First-principles data

Q: What does Stillinger-Weber (force field) give for wurtzite mercury telluride in P6₃mc (+2.4% biaxial strain in the (11-20) plane)?
A: The lowest optical phonon at the zone centre (negative if imaginary) is 37.38 cm⁻¹.

Task: estimate the PBEsol result for hexagonal Mg1 Na2 Sn1 in P6₃/mmc.
Answer: lowest optical phonon at the zone centre (negative if imaginary) 47.84 cm⁻¹

Task: estimate the MACE-MPA-0 (machine-learned potential) result for TiTaNb2Co8 in R3m.
Answer: lowest optical phonon at the zone centre (negative if imaginary) 71.95 cm⁻¹

Q: What does PBEsol give for α-quartz germanium dioxide in P3₁21?
A: The lowest optical phonon at the zone centre (negative if imaginary) is 118.4 cm⁻¹, the mean electronic relative permittivity is 3.176, the long-wavelength refractive index (mean over directions) is 1.782 and the birefringence (extraordinary less ordinary index) is 0.031.
Experiment gives it a refractive index of 1.735 (quartz) and a size of the birefringence of 0.04 (hexagonal). Experiment gives GeO2 (P42/mnm) an electronic permittivity of 4.1 (in the basal plane).

Task: estimate the PBEsol result for wurtzite magnesium oxide in P6₃mc (+1.5% shear strain between [11-20] and [1-100]).
Answer: lowest optical phonon at the zone centre (negative if imaginary) 189.8 cm⁻¹, mean electronic relative permittivity 3.011 and long-wavelength refractive index (mean over directions) 1.735
As measured, unstrained MgO (Fm-3m) has an electronic permittivity of 2.95 (square of refractive index). As measured, unstrained MgO (fcc, Fm-3m) has a refractive index of 1.736 (at 589 nm).

Q: What does PBEsol give for orthorhombic Hf1 O8 Sn3 in C222?
A: The lowest optical phonon at the zone centre (negative if imaginary) is 99.42 cm⁻¹, the mean electronic relative permittivity is 4.074 and the long-wavelength refractive index (mean over directions) is 2.018.

Q: What does PBE give for cubic Al3 In1 in Pm3̄m (-1.5% biaxial strain in the (111) plane)?
A: The lowest optical phonon at the zone centre (negative if imaginary) is 79.75 cm⁻¹.

Q: What does PBEsol give for trigonal Al3 As2 P1 in P3m1 (-0.5% biaxial strain in the (0001) plane)?
A: The lowest optical phonon at the zone centre (negative if imaginary) is 64.68 cm⁻¹ and the mean electronic relative permittivity is 9.081.

Q: What does PBEsol give for tetragonal Mg1 Nb1 O6 Ta1 in P4₂nm (+1.5% biaxial strain in the (001) plane)?
A: The lowest optical phonon at the zone centre (negative if imaginary) is -43.78 cm⁻¹, the mean electronic relative permittivity is 5.531, the long-wavelength refractive index (mean over directions) is 2.352 and the birefringence (extraordinary less ordinary index) is 0.098.

Task: estimate the revPBE+D3(BJ) result for rhombohedral Ag1 Al1 S1 Se1 in R3m (+3% biaxial strain in the (0001) plane).
Answer: lowest optical phonon at the zone centre (negative if imaginary) 39.27 cm⁻¹

Task: estimate the PBEsol result for orthorhombic Mo2 Si6 W1 in C222 (-3% uniaxial strain along [010]).
Answer: lowest optical phonon at the zone centre (negative if imaginary) 171.7 cm⁻¹

Task: estimate the r2SCAN result for tetragonal Co1 Pd1 Si4 in P4/mmm.
Answer: lowest optical phonon at the zone centre (negative if imaginary) 149.2 cm⁻¹

Q: What does Tersoff (force field) give for SiO2 in P6222 (+1% biaxial strain in the (0001) plane)?
A: The lowest optical phonon at the zone centre (negative if imaginary) is -112.7 cm⁻¹.

Q: What does PET-OMat-S (machine-learned potential) give for orthorhombic Hf1 N1 Zr1 in Cmmm (+2% uniaxial strain along [010], other dimensions held)?
A: The lowest optical phonon at the zone centre (negative if imaginary) is -87.27 cm⁻¹.

Task: estimate the SevenNet-l3i5 (machine-learned potential) result for orthorhombic Ag1 Au1 Cd2 Pb2 in F222 (remark: doubtful: it relaxed to a cell whose proportions differ from the given one's by over 8%).
Answer: lowest optical phonon at the zone centre (negative if imaginary) 26.76 cm⁻¹

Q: What does PET-OMat-S+D3(BJ) (machine-learned potential) give for Mo4SSe4Te3 in P3m1 (+3% biaxial strain in the (0001) plane)?
A: The lowest optical phonon at the zone centre (negative if imaginary) is 17.08 cm⁻¹.

Task: estimate the PBEsol result for MgCdTe2 in I-42d (+1% uniaxial strain along [001]).
Answer: lowest optical phonon at the zone centre (negative if imaginary) 39.52 cm⁻¹, mean electronic relative permittivity 6.913 and long-wavelength refractive index (mean over directions) 2.629

Task: estimate the PET-OMat-S (machine-learned potential) result for cubic Pd3 Ta1 in Pm3̄m (on the lattice of TaRh3).
Answer: lowest optical phonon at the zone centre (negative if imaginary) 113.0 cm⁻¹

Task: estimate the r2SCAN result for cubic C4 Si3 Sn1 in P4̄3m (+1.6% uniaxial strain along [111]).
Answer: lowest optical phonon at the zone centre (negative if imaginary) 227.0 cm⁻¹, mean electronic relative permittivity 7.386 and long-wavelength refractive index (mean over directions) 2.718

Q: What does GFN1-xTB (tight binding) give for tetragonal Co2 Ni1 Si6 in I4/mmm?
A: The lowest optical phonon at the zone centre (negative if imaginary) is 46.40 cm⁻¹.

Q: What does PBEsol give for tetragonal Ag1 Pd1 Sn1 in I4/mmm?
A: The lowest optical phonon at the zone centre (negative if imaginary) is 68.13 cm⁻¹.

Q: What does PET-MAD-S 1.6 (machine-learned potential) give for rhombohedral Al1 N2 Zr1 in R3̄m?
A: The lowest optical phonon at the zone centre (negative if imaginary) is 219.6 cm⁻¹.

Q: What does MACE-MPA-0 (machine-learned potential) give for trigonal C4 Hf3 Ti3 in P3m1?
A: The lowest optical phonon at the zone centre (negative if imaginary) is -40.42 cm⁻¹.

Q: What does PET-OMat-S (machine-learned potential) give for tetragonal Be1 Mg3 O4 in I4̄2m?
A: The lowest optical phonon at the zone centre (negative if imaginary) is 279.2 cm⁻¹.